Simulation summary

[HSE06@PBE] Ge1 O4 Si1 [I41md], (110) surface, 4.3 Å film: electron affinity = 5.2 eV
[PBEsol] fcc Ac, (110) surface, 5.9 Å film: computed band gap = 0.0 eV
[PET-OMAD-S (machine-learned potential)] W2MoS8O [Cmmm]: volume = 26 Å³/atom
[optB88-vdW] Ta3N5 [Cmcm], (001) surface, 10.2 Å film: ionization energy = 4.8 eV; vs lab value: Ta3N5 (orthorhombic, Cmcm): ionisation energy = 6.2 eV (nanostructure, UPS)
[LDA] SnMoS2Se2 [P3m1]: density of states within about 0.4 eV of the Fermi level = 0.257 states/eV per atom
[LDA] Co3Pd4 [C2/m], (100) surface, 10.5 Å film: net magnetic moment = 1.0 μB/atom
[PBE] Cd4 S3 Se1 [P3m1], (11-20) surface, 6.4 Å film: mean distance to the nearest neighbour = 2.521 Å, distance between the film's outermost nuclei = 4.751 Å, shortest distance between two atoms = 2.469 Å
[SevenNet-0 (machine-learned potential)] TiOBr [Pmmn] (remark: doubtful: it includes the strain energy of another functional's geometry): formation energy = -2.2 eV/atom
[PBE+D3(BJ)] 3R-TaS2, atomically thin sheet, 2 layers: work function = 5.9 eV; vs lab value: TaS2 (P63/mmc): work function = 5.6 eV
[EAM (force field)] Au, (111) surface, 9.5 Å film: surface energy = 1.2 J/m2; vs lab value: Au (Fm-3m): mean surface energy = 1.4 J/m² (solid-vapor)
[PET-MAD-S 1.6 (machine-learned potential)] GaVC2 [P63mc]: shear modulus (Hill average) = 63.86 GPa, Young's modulus (Hill average) = 169.5 GPa, elastic constant C11 = 265.2 GPa, elastic constant C12 = 123.9 GPa, elastic constant C13 = 104.7 GPa, elastic constant C33 = 272.0 GPa
[HSE06] roquesite (CuInS2), (110) surface, 9.9 Å film: electron affinity = 4.2 eV; vs lab value: CuInS2 (chalcopyrite, I-42d): electron affinity = 4.04 eV
[r²SCAN] Cd3 Mg1 O8 Sn4, atomically thin sheet (remark: doubtful): electron affinity = 3.7 eV
[MACE-MPA-0+D3(BJ) (machine-learned potential)] Ba3SrNb2O9 [P-3m1]: formation energy = -3.1 eV/atom
[MACE-MPA-0 (machine-learned potential)] Ge1 Hf1 O8 Ti2 [Cmm2], neutral O vacancy (site 1 of 4), 24-atom cell, from the pure elements: formation energy = 3.8 eV
[r²SCAN] B2 TiRu [Pm-3m]: density of states within about 0.4 eV of the Fermi level = 0.246 states/eV per atom